First-principles data

formula, space group, system, method, remark, volume per atom [Å3/atom], experiment
delafossite CuLaO2, #166, +1.6% biaxial strain in the (10-10) plane, PBEsol, -, 18.0, unstrained CuLaO2 (R-3m): volume 18.10 Å³/atom (diffraction)
C10H10Cl2HgN6O2, #2, -, rVV10, -, 10.9, "volume 11.54 Å³/atom (298 K, diffraction)"
Mn-Ta compound Mn2Ta5, #139, -, MACE-MPA-0 (machine-learned potential), -, 16.3, -
Ag2In2STe3, #5, at 3 GPa, MACE-MPA-0 (machine-learned potential), -, 30.4, -
TcF6 (technetium fluoride), #148, at 2 GPa, rVV10, -, 12.4, -
Co-Ni-Pd compound Co5Ni3Pd2, #38, -, PBEsol, -, 11.4, -
Pd5SnGe (palladium tin germanide), #123, -, PBEsol, -, 15.8, -
PbMn2Cl6 (lead manganese chloride), #162, -, MACE-MPA-0 (machine-learned potential), -, 26.7, -
Pb2CdSnTe4 (lead cadmium tin telluride), #160, -, HSE06, -, 32.2, -
Co-Pd-Pt compound Co2Pd2Pt, #107, -, LDA, -, 12.8, -
ordered Al0.625Ga0.375N, #21, -0.75% uniaxial strain along [100], HSE06, -, 8.6, -
CH4N2O, #62, at 4 GPa, rVV10, -, 6.9, -
Lu-Au compound LuAu2, #191, +3.6% uniaxial strain along [0001], r2SCAN, -, 21.0, -
Rh-Ni compound Rh3Ni5, #119, -, r2SCAN, doubtful, 12.0, -
Ag5Te2Se, C2/c, +1.2% biaxial strain in the (001) plane, PBEsol, -, 25.0, -
Ta-V-Rh compound TaV5Rh2, #115, +1% biaxial strain in the (001) plane, PBEsol, -, 14.0, -